{"formula": "zinc blende Si0.5Ge0.5", "xc": "DFT (PBEsol)", "volume per atom [Å³ per atom]": 21.5}
{"formula": "tetragonal AlCoRuNb", "sg": "P4mm", "xc": "DFT (PBEsol)", "compression modulus [GPa]": 217}
{"formula": "trigonal InCuAu2Sb", "sg": "P3m1", "xc": "PET-OMAD-S (machine-learned potential)", "compression modulus [GPa]": 92}
{"formula": "rhombohedral Sn2Au7Rb4", "sg": "R-3m", "case": "-0.75% [0001] uniaxial strain", "xc": "DFT (PBEsol)", "volume per atom [Å³ per atom]": 29.7, "expt.": "unstrained Sn2Au7Rb4 (R-3m): volume = 29.88 Å³/atom (diffraction)"}
{"formula": "CaB6", "sg": "Pm-3m", "case": "on the lattice of YB6", "xc": "MACE-MPA-0 (machine-learned potential)", "G_VRH [GPa]": 58.59, "VRH-averaged elastic modulus E [GPa]": 156.4, "C11 [GPa]": 355.0, "C12 [GPa]": 59.12, "C44 [GPa]": 27.88, "expt.": "unstrained CaB6 (CaB6 type, Pm-3m): Young's modulus = 452 GPa"}
{"formula": "trigonal Mo3Si5C8", "sg": "P3m1", "xc": "PET-OMAD-S (machine-learned potential)", "volume per atom [Å³ per atom]": 11.2}
{"formula": "rhombohedral ordered Al0.2Ga0.8As", "sg": "R3m", "xc": "MACE-MPA-0 (machine-learned potential)", "remark": "without LO-TO splitting", "top zone-centre optical mode [1/cm]": 333}
{"formula": "tetragonal NbP", "sg": "I41md", "xc": "MACE-MPA-0+D3(BJ) (machine-learned potential)", "C44 [GPa]": 111.7, "ν (Hill average)": 0.296, "polycrystalline P-wave velocity [km s⁻¹]": 7.860, "transverse wave speed c_T in a polycrystalline solid [km s⁻¹]": 4.230, "elastic Debye temperature θ_D [K]": 569.3, "expt.": "C44 = 109 GPa (tetragonal non-centrosymmetric, single crystal, 77 K, ultrasound pulse-echo)"}
{"formula": "EuSi2", "sg": "P4132", "xc": "DFT (PBEsol)", "magnetic moment [Bohr magnetons per atom]": 2.32}
{"formula": "hexagonal Hf3Mg2O8", "sg": "P63mc", "xc": "PBE0", "calculated E_g (direct) [eV]": 6.906}
{"formula": "monoclinic WTa3Hf2C6", "sg": "Cm", "case": "+1% (001) biaxial strain", "xc": "DFT (PBE)", "longest center-to-vertex distance in the Hf coordination polyhedron [Å]": 2.340, "strain component in the direction normal to (001) [%]": -0.653}
{"formula": "orthorhombic Ta2O5", "sg": "Pmmn", "case": "+0.75% (001) biaxial strain", "xc": "DFT (PBE)", "remark": "doubtful: it includes the strain energy of another functional's geometry", "strain-induced change in total energy [meV/atom]": -8.468}
{"formula": "trigonal TiO2", "sg": "P3221", "xc": "GFN1-xTB (tight binding)", "calculated E_g (direct) [eV]": 3.199, "expt.": "TiO2 (anatase, I41/amd): smallest direct gap = 3.98 eV (experiment quoted from earlier work)"}
{"formula": "tetragonal ordered Hf0.5Zr0.5O2", "sg": "P-4m2", "case": "+3% biaxial (100) strain at constant perpendicular cell length", "xc": "LAK", "calculated E_g (direct) [eV]": 4.874}
{"formula": "orthorhombic AuCsO", "sg": "Cmcm", "xc": "PBE+U+D3", "G_VRH [GPa]": 4.55, "VRH-averaged elastic modulus E [GPa]": 12.57, "ν (Hill average)": 0.381, "polycrystalline P-wave velocity [km s⁻¹]": 1.954, "transverse wave speed c_T in a polycrystalline solid [km s⁻¹]": 0.858}
{"formula": "tetragonal ordered InCl0.5Br0.5", "sg": "P4/mmm", "xc": "PET-MAD-S 1.6 (machine-learned potential)", "volume per atom [Å³ per atom]": 29.5}
{"formula": "alpha-Ga2O3", "sg": "R-3c", "case": "-1% [0001] uniaxial strain", "xc": "PET-OMAD-S (machine-learned potential)", "strain-induced change in total energy [meV/atom]": 0.760, "uniaxial tensile stress (negative in compression) [GPa]": -2.561}
{"formula": "tetragonal Zr2HfCN2", "sg": "I4mm", "case": "+0.8% (001) biaxial strain", "xc": "PW91", "volume per atom [Å³ per atom]": 12.5}
{"formula": "trigonal InAgOS", "sg": "P3m1", "xc": "DFT (PBEsol)", "DOS near E_F (about ±0.2 eV) [states/eV per atom]": 0.393, "mean Fermi velocity ⟨v_F⟩ [10⁵ m/s]": 2.931}
{"formula": "tetragonal ordered PbS0.4Se0.4Te0.2", "sg": "I4mm", "xc": "SCAN", "calculated energy gap [eV]": 0.41}
{"formula": "orthorhombic MgGeN2", "sg": "Pna21", "xc": "DFT (PBE)", "m_e* [m0]": 0.24}
{"formula": "orthorhombic Pd2IrV3", "sg": "Pmma", "xc": "DFT (PBE)", "largest single-site spin moment (m_max) [μ_B]": 0.100}
{"formula": "beta-Cu2HgI4", "sg": "I-42m", "case": "+1.2% uniaxial strain along [110]", "xc": "PET-MAD-S 1.6+D3(BJ) (machine-learned potential)", "volume per atom [Å³ per atom]": 32.1, "expt.": "unstrained Cu2HgI4 (I-42m): volume = 32.45 Å³/atom (diffraction)"}
{"formula": "tetragonal WMgSr2O6", "xc": "DFT (PBE)", "average ε_∞": 4.341, "n_avg (long-wavelength limit, mean over directions)": 2.083, "birefringence n_∥ − n_⊥ relative to the optic axis": 0.014, "lowest Γ-point phonon frequency excluding acoustic modes (imaginary reported as negative) [1/cm]": -41.94}
{"formula": "trigonal ordered Ga0.875Al0.125P", "sg": "P3m1", "case": "-2% (0001) biaxial strain", "xc": "HSE06@PBE", "calculated energy gap [eV]": 1.99}
{"formula": "trigonal Ga2In2N3Sb", "sg": "P3m1", "xc": "rev-vdW-DF2", "E_form [eV per atom]": -0.13}
{"formula": "monoclinic AlSc4YN6", "sg": "Cm", "xc": "DFT (r2SCAN)", "hole effective mass (harmonic mean over directions) [m0]": 0.368}
{"formula": "TaVSe5", "sg": "Pm", "xc": "MACE-MPA-0 (machine-learned potential)", "E_form [eV per atom]": -0.45}
{"formula": "hexagonal MnTe", "sg": "P63/mmc", "case": "+1.5% (11-20) biaxial strain", "xc": "PBE+rVV10L", "magnetic moment [Bohr magnetons per atom]": 0.00}
{"formula": "trigonal ZrSiCSn", "sg": "P3m1", "xc": "DFT (PBE)", "volumetric mass density [g cm⁻³]": 5.365, "average distance from each atom to its closest neighbor [Å]": 2.298, "cell parameter a [Å]": 3.367, "lattice parameter c [Å]": 15.77, "d_avg (Zr site to first-shell neighbours) [Å]": 2.842}
{"formula": "monoclinic As4O3S3", "sg": "C2", "xc": "PBE+D3(BJ)", "hole effective mass (harmonic mean over directions) [m0]": 1.770, "G_VRH [GPa]": 8.70, "VRH-averaged elastic modulus E [GPa]": 22.51, "ν (Hill average)": 0.293}
{"formula": "monoclinic SiO2", "sg": "C2", "case": "-1% [010] uniaxial strain", "xc": "BKS (force field)", "volume per atom [Å³ per atom]": 17.6, "expt.": "unstrained SiO2 (P3121): volume = 12.62 Å³/atom (diffraction)"}